DFT results

At the PBE0 level, wurtzite CdSe in P63mc shows a theoretical minimum direct band gap of 1.915 eV. In experiments on CdSe (P63mc), the band gap is 1.8 eV (0 K).

At the DFT (r2SCAN) level, La2SSe2 in P-6m2 (-1% biaxial strain in the (10-10) plane) shows an atomic volume of 35 A^3/atom.

At the DFT (r2SCAN) level, CoNi2B3 (cobalt nickel boride) in Amm2 (+2% biaxial strain in the (001) plane) shows a density of states within about 0.4 eV of the Fermi energy of 0.384 states/eV per atom.

At the r2SCAN+rVV10 level, PdCl2 (palladium chloride) in C2/m shows an atomic volume of 23 A^3/atom. Experiment gives PdCl2 (Pnnm) a volume of 23.33 Å³/atom (diffraction).

According to SevenNet-l3i5 (machine-learned potential), Mg4Hg3O7 (magnesium mercury oxide) in R-3m (remark: without LO-TO splitting) has a highest Γ-point phonon frequency of 572 cm⁻¹.

At the DFT (r2SCAN) level, Pb3Hg3STe5 in Pmmm (on the lattice of Pb3Sn3STe5) (remark: doubtful) shows a density of states within about 0.4 eV of the Fermi energy of 0.331 states/eV per atom.

At the DFT-PBEsol level, Pb3HfTi2O9 in P-3m1 shows a harmonic average of the effective mass of holes over crystal directions of 0.453 m₀.

According to DFT-PBEsol, ordered AgTa0.5Nb0.5O3 in R3 has a crystallographic density Dx of 8.124 g cm⁻³, an average nearest-neighbor distance ⟨dNN⟩ of 2.023 Å, a cell length a of 5.475 Å, a unit cell dimension c of 13.83 Å and a mean distance d_avg of the 6 nearest atoms from the Ag site of 2.564 Å.

At the DFT-PBEsol level, NiGe2 (nickel germanide) in P-3m1 (remark: doubtful) shows a mean carrier speed at the Fermi energy of 8.867 10⁵ m/s.

At the DFT-PBE level, ZrSi5N8 in Pm (remark: doubtful: it includes the strain energy of another functional's geometry) shows a formation enthalpy of -1.1 eV/atom.

According to PBE+D3(BJ), AlB2As3 in P-3m1 (at 4.5 GPa) has a cell length a of 3.342 Å, a unit cell dimension c of 18.65 Å, a crystallographic density Dx of 5.031 g cm⁻³ and an average nearest-neighbor distance ⟨dNN⟩ of 2.064 Å.

At the DFT-PBE level, AuLi7O4 (gold lithium oxide) in R-3m (at 4 GPa) shows an atomic volume of 12 A^3/atom.

According to MACE-MPA-0+D3(BJ) (machine-learned potential), RbInZr2O6 (rubidium indium zirconium oxide) in I-42m (remark: without LO-TO splitting) has a highest Γ-point phonon frequency of 744 cm⁻¹.

According to DFT-PBEsol, ZrTeS5 in Amm2 has a crystallographic density Dx of 3.079 g cm⁻³, an average nearest-neighbor distance ⟨dNN⟩ of 2.362 Å, a cell length a of 4.845 Å, a unit cell dimension b of 5.035 Å, a unit cell dimension c of 16.76 Å and an avg. 1NN shell distance (S site) of 2.420 Å.

At the SevenNet-0 (machine-learned potential) level, ordered Hg0.5Zn0.5Se in P3m1 shows a B0 of 48 GPa.

According to SevenNet-0 (machine-learned potential), Ba3Ti2SnO9 (barium titanium tin oxide) in Cmmm (-2.4% uniaxial strain along [100]) has an atomic volume of 13 A^3/atom.

According to LAK, ordered PbHf0.5Zr0.5O3 in P4mm (+1.6% biaxial strain in the (110) plane, other dimensions held) has a theoretical minimum direct band gap of 2.961 eV.

At the DFT (LDA) level, HfFe6Ga6 in Immm (+3% biaxial strain in the (001) plane, other dimensions held) shows a net magnetization of 0.8 Bohr magnetons per atom.

At the DFT-PBEsol level, LaFeIn2 intermetallic in Cmmm shows an atomic volume of 24 A^3/atom.

At the PET-OMat-S (machine-learned potential) level, Ni2Cu2CdGe (nickel copper cadmium germanide) in P-6m2 shows a formation enthalpy of 0.0 eV/atom.

According to PW91, Li2In3Sn2Pb intermetallic in Pmmm (+1.5% biaxial strain in the (001) plane) has a theoretical bandgap of 0.0 eV.

At the DFT-PBE level, Li6SiWO8 in Pm shows an atomic volume of 11 A^3/atom.

At the PBE0@PBE level, willemite-II Si3N4 in I-43d (-1% biaxial strain in the (001) plane) shows a theoretical bandgap of 6.2 eV. Experiment gives unstrained Si3N4 (amorphous) a band gap of 5.0 eV (approximate value).

According to DFT-PBEsol, Rb2TeCl3Br3 in R3m (+1.5% uniaxial strain along [11-20]) has an atomic volume of 32 A^3/atom.

According to DFT-PBEsol, KPrH2 (potassium praseodymium hydride) in P-3m1 (at 1.5 GPa) has a theoretical bandgap of 0.0 eV.

According to DFT-PBE, ZrCo6Ge6 (zirconium cobalt germanide) in P6/mmm (+2% biaxial strain in the (0001) plane) has a cell length a of 5.168 Å, a unit cell dimension c of 7.687 Å, a crystallographic density Dx of 8.223 g cm⁻³, an average nearest-neighbor distance ⟨dNN⟩ of 2.451 Å, a shortest bond length from Co to its first coordination sphere of 2.431 Å and a largest Co–ligand distance in the first coordination shell of 2.675 Å. When unstrained ZrCo6Ge6 (P6/mmm) is measured, a = 5.061, c = 7.808 Å (single crystal, X-ray diffraction) and the density is 8.45 g/cm³.

At the DFT-PBEsol level, Cd3HgS3Se in Pm shows a B0 of 58 GPa.

At the DFT (LDA) level, ilmenite-type CoMnO3 (-1.6% biaxial strain in the (0001) plane) (remark: not the ground state) shows a theoretical bandgap of 0.0 eV.

According to PW91, Ga2AlSb3 in P63mc (remark: doubtful: the gap is so narrow that the bands may be inverted) has a conduction-band effective mass of 0.02 m₀.

At the DFT-PBE level, β-Sn3N4 in P63/m (-0.75% uniaxial strain along [11-20]) shows a theoretical bandgap of 0.0 eV. As measured, unstrained Sn3N4 (Fd-3m) has a band gap of 1.6 eV (powder, soft X-ray absorption and emission spectroscopy).

According to DFT-PBE, Ti2HfCN2 in Imm2 (-0.5% uniaxial strain along [100]) has a density of states within about 0.2 eV of the Fermi energy of 0.358 states/eV per atom.

According to DFT (LDA), calcite-type ZnCO3 (+1.6% biaxial strain in the (0001) plane) has a mean high-frequency relative permittivity of 3.488, a long-wavelength refractive index n∞ averaged over polarisation directions of 1.868 and a ne − no of -0.265. In the lab, unstrained ZnCO3 (R-3c) shows a refractive index of 1.7. In the lab, unstrained ZnCO3 (smithsonite, R-3c) shows a size of the birefringence of 0.23 (at 589 nm).